Computed values

Task: estimate the HISS result for Sn2AsS (R-3m).
Answer: electronic density of states near the Fermi level (within about 0.2 eV) 0.395 states/eV per atom

Q: What does r²SCAN+SOC give for monoclinic AlCu intermetallic (P2$_{1}$/m)?
A: The electronic density of states near the Fermi level (within about 0.4 eV) is 0.251 states/eV per atom.

Q: What does rev-vdW-DF2 give for tetragonal titanium zirconium nitride (Ti$_{4}$ZrN$_{4}$) (I4/m)?
A: The electronic density of states near the Fermi level (within about 0.2 eV) is 0.485 states/eV per atom.

Q: What does DD-RSH-CAM give for MgHgZn2O4 (Pmm2)?
A: The calculated minimum direct energy gap is 2.318 eV.

Q: What does DFT-HSE06 give for tetragonal Co$_{2}$NiAl intermetallic (P4/mmm) (6 GPa)?
A: The calculated band-gap energy is 0.00 eV.

Task: estimate the r²SCAN-L result for rhombohedral Zn$_{2}$CdTeO$_{6}$ (R3).
Answer: formation energy from the elements -1.35 eV atom⁻¹

Task: estimate the DFT-HSE06 result for tetragonal Cd$_{2}$SiTe$_{4}$ (I$\bar{4}$2m) (at the lattice parameters of Mg$_{2}$SiTe$_{4}$).
Answer: calculated minimum direct energy gap 2.392 eV

Task: estimate the DFT-PBEsol result for KTlPb2Br6 (R3).
Answer: formation energy from the elements -1.17 eV atom⁻¹

Task: estimate the WC+SOC result for orthorhombic TiRhPtAu intermetallic (Pmmm).
Answer: average v$_{F}$ 2.337 10⁵ m/s

Task: estimate the EAM (force field) result for WPd2 (Immm).
Answer: volume 16.1 Å³ per atom

Task: estimate the DFT-PBEsol result for tetragonal SrPbWMoO$_{8}$ (I$\bar{4}$).
Answer: softest optical mode frequency at q = 0 (negative if unstable) 64.77 cm⁻¹, direction-averaged optical dielectric constant 4.447, n$_{avg}$ (long-wavelength limit, mean over directions) 2.109 and birefringence Δn (n$_{e}$ − n$_{o}$) -0.056

Q: What does vdW-DF-C09 give for 2H-WS$_{2}$?
A: The volume is 17.4 Å³ per atom.
When WS2 (P63/mmc) is measured, the volume is 17.68 Å³/atom (diffraction).

Task: estimate the DFT-PBEsol result for rhombohedral Ti$_{2}$W$_{5}$ intermetallic (R$\bar{3}$m).
Answer: elastic stiffness constant C$_{33}$ 410.6 GPa, elastic stiffness constant C$_{44}$ 98.74 GPa, Poisson's ratio ν$_{H}$ in the Hill approximation 0.333, longitudinal acoustic velocity (polycrystalline average) 4.963 km s⁻¹, polycrystalline transverse sound velocity 2.483 km s⁻¹ and Debye temperature from elastic constants 332.2 K

Q: What does PET-OMAD-S (machine-learned potential) give for trigonal TiSi$_{3}$C$_{4}$ (P3m1)?
A: The shear modulus (VRH average) is 104.4 GPa, the modulus of elasticity (Hill average) is 265.7 GPa, the elastic stiffness constant C$_{11}$ is 392.1 GPa, the elastic stiffness constant C$_{12}$ is 107.2 GPa, the elastic stiffness constant C$_{13}$ is 81.94 GPa and the elastic stiffness constant C$_{33}$ is 425.0 GPa.

Task: estimate the OFR2 result for tetragonal hafnium nitride (Hf$_{4}$N$_{3}$) (I4/mmm) (remark: doubtful: it includes the strain energy of another functional's geometry).
Answer: formation energy from the elements -1.71 eV atom⁻¹

Q: What does AM05 give for cubic iridium silicide (Ir$_{2}$Si) (Fm$\bar{3}$m) (remark: without LO-TO splitting)?
A: The top zone-centre optical mode is 398 cm⁻¹.

Task: estimate the MACE-MPA-0 (machine-learned potential) result for Cs2CdS2 (Ibam).
Answer: volume 36.1 Å³ per atom

Q: What does DFT-HSE06 give for Ta3In (Pm-3n) (at 6 GPa)?
A: The calculated band-gap energy is 0.00 eV.

Task: estimate the DFT (LDA) result for Ga4NP2Sb (R3m).
Answer: electronic density of states near the Fermi level (within about 0.2 eV) 0.149 states/eV per atom

Task: estimate the DFT (LDA) result for cubic scandium indium oxide (Sc$_{3}$InO) (Pm$\bar{3}$m).
Answer: softest optical mode frequency at q = 0 (negative if unstable) 156.8 cm⁻¹

Q: What does DFT (LDA) give for rhombohedral lithium magnesium hydride (LiMgH$_{3}$) (R3c) (under +0.75% shear between [11$\bar{2}$0] and [1$\bar{1}$00])?
A: The energy difference ΔE with respect to the unstrained lattice is 0.056 meV per atom and the shear stress is 0.263 GPa.

Task: estimate the DFT-PBEsol result for tetragonal NaAcPH (P4/nmm).
Answer: hole effective mass (harmonic mean over directions) 0.531 mₑ, shear modulus (VRH average) 27.30 GPa, modulus of elasticity (Hill average) 69.96 GPa, elastic stiffness constant C$_{11}$ 122.2 GPa and elastic stiffness constant C$_{12}$ 24.51 GPa

Q: What does DFT-HSE06 give for monoclinic ordered Ge$_{0.625}$Si$_{0.375}$ (Cm) (remark: without LO-TO splitting)?
A: The top zone-centre optical mode is 416 cm⁻¹.

Q: What does HSE06+BSE give for cubic CaSiO$_{3}$ perovskite (Pm$\bar{3}$m) (ε_[001] = +2%, uniaxial)?
A: The real part of the complex refractive index at 589 nm with excitonic effects is 1.969.
Measurements on unstrained CaSiO3 (wollastonite, P-1) find a refractive index of 1.632 (at 589 nm, single listed value).

Task: estimate the HISS result for RuPdCuGa (Pmmm).
Answer: electronic density of states near the Fermi level (within about 0.2 eV) 0.387 states/eV per atom and average v$_{F}$ 4.269 10⁵ m/s

Q: What does DFT-PBEsol give for C15 TaV$_{2}$ (Fd$\bar{3}$m) (biaxially strained by -0.8% in the (111) plane)?
A: The electronic density of states near the Fermi level (within about 0.2 eV) is 1.450 states/eV per atom, the energy difference ΔE with respect to the unstrained lattice is 0.733 meV per atom and the ⟨σ$_{∥}$⟩ (tension positive) is -1.418 GPa.

Q: What does DFT-HSE06 give for cubic TiCrNiAl intermetallic (F$\bar{4}$3m) (ε_[001] = -2.4%, uniaxial)?
A: The calculated band-gap energy is 0.20 eV.

Task: estimate the OFR2 result for orthorhombic CuAl$_{3}$ intermetallic (Pmmn).
Answer: electronic density of states near the Fermi level (within about 0.2 eV) 0.298 states/eV per atom

Q: What does PET-OMAD-S (machine-learned potential) give for AlB2N3 (Imm2)?
A: The formation energy from the elements is -1.19 eV atom⁻¹.

Q: What does TM give for rhombohedral ordered ZnGa$_{0.5}$Al$_{1.5}$O$_{4}$ (R$\bar{3}$m)?
A: The calculated band-gap energy is 3.67 eV.

Task: estimate the MACE-MPA-0 (machine-learned potential) result for Cd2Mn3SSe4 (R3m) (on the lattice of Cd2Zn3SSe4).
Answer: softest optical mode frequency at q = 0 (negative if unstable) 18.20 cm⁻¹

Q: What does mTASK give for CaSnSe2 (R-3m)?
A: The hole effective mass (harmonic mean over directions) is 0.295 mₑ.